Calculated properties

MACE-MPA-0 (machine-learned potential) run on tantalum arsenide (P-62m, no. 189) finished: volume per atom = 20.0 A^3/atom
MACE-MPA-0 (machine-learned potential) run on CdMg6Se2Te5 (R3m, no. 160) finished: volume per atom = 32.5 A^3/atom
r2SCAN+D3(BJ) run on ZrSeS (P3m1, no. 156) finished: conduction-band effective mass = 0.66 m_0
PBEsol run on yttrium hexaboride (Pm-3m, no. 221), biaxially strained by +1.5% in the (111) plane finished: N(E) within ~0.2 eV of EF = 0.121 states/eV per atom, E_strain = 2.121 meV/atom, average in-plane normal stress (+ tensile, − compressive) = 2.702 GPa
HSE06@PBE run on MgZnO2 (P3m1) finished: calculated minimum direct energy gap = 3.734 eV; vs experiment: MgZnO2 (alloy, P63mc): band gap 4.5 eV (film)
Tersoff (force field) run on Ge3Si5 (Amm2, no. 38) finished: lowest Γ-point phonon frequency excluding acoustic modes (imaginary reported as negative) = 124.0 cm-1
r2SCAN run on silver gallium telluride (I-42d, no. 122) finished: volume per atom = 30.7 A^3/atom; vs experiment: volume 29.51 Å³/atom (diffraction)
PET-OMat-S (machine-learned potential) run on La2ScInO6 (P4/mmm, no. 123) finished: volume per atom = 14.0 A^3/atom
SevenNet-l3i5 (machine-learned potential) run on CuBiH4 (Cmmm) (remark: doubtful: it relaxed to a cell whose proportions differ from the given one's by over 8%) finished: lowest Γ-point phonon frequency excluding acoustic modes (imaginary reported as negative) = -29.18 cm-1
GFN1-xTB (tight binding) run on GeSi5C5Sn (P3m1), +0.5% biaxial strain in the (0001) plane finished: volume per atom = 13.1 A^3/atom
AM05 run on cubic BaMoO3 finished: N(E) within ~0.2 eV of EF = 0.364 states/eV per atom
HSE06@PBE run on MgCd7S6Se2 (P3m1, no. 156) finished: calculated energy band gap = 1.64 eV
PBE run on rock-salt ScN (Fm-3m), -3% biaxial strain in the (001) plane, other dimensions held finished: lowest Γ-point phonon frequency excluding acoustic modes (imaginary reported as negative) = 269.5 cm-1
PBEsol run on MnCdCu4Si2Se8 (Pm) finished: mh* (harmonic average over directions) = 0.243 m_0, largest single-site spin moment (m_max) = 4.141 μ_B
EAM (force field) run on B2 CuZr, +1% [110] uniaxial strain, lateral dimensions fixed finished: E_strain = 1.073 meV/atom, uniaxial stress (tension positive) = 2.023 GPa
PBE+U run on Gd3GaSb3 (Cmce) finished: unit-cell edge length a = 19.33 Å, unit cell dimension b = 6.491 Å, c lattice constant = 12.95 Å
SevenNet-l3i5 (machine-learned potential) run on Mn3Ni3Sn2 (Amm2, no. 38), biaxially strained by +1.2% in the (001) plane finished: volume per atom = 13.9 A^3/atom
LDA run on L12 Pd3Fe finished: net magnetization = 1.03 μB per atom; vs experiment: net moment 1.1 μB/atom (reduced to 0 K, by magnetic induction measurements)
LDA run on alpha-SnS (Pnma), +2.4% biaxial strain in the (100) plane, other dimensions held finished: lowest Γ-point phonon frequency excluding acoustic modes (imaginary reported as negative) = 44.66 cm-1
PET-MAD-S 1.6 (machine-learned potential) run on TiSiC2 (P3m1, no. 156), -1% axial strain in the [0001] direction finished: volume per atom = 11.7 A^3/atom
LDA run on AgLiTa2S6 (Cmmm, no. 65) finished: N(E) within ~0.2 eV of EF = 0.232 states/eV per atom
r2SCAN+rVV10 run on trigonal GST-147, biaxially strained by +1.2% in the (0001) plane finished: E_strain = 2.191 meV/atom, average in-plane normal stress (+ tensile, − compressive) = 0.919 GPa
r2SCANh run on GeCSi10 (Cm, no. 8), +2.25% shear, axes [010] and [001] finished: calculated minimum direct energy gap = 0.565 eV
PBE run on Hf2Fe2In (P4/mbm, no. 127) finished: largest single-site spin moment (m_max) = 1.720 μ_B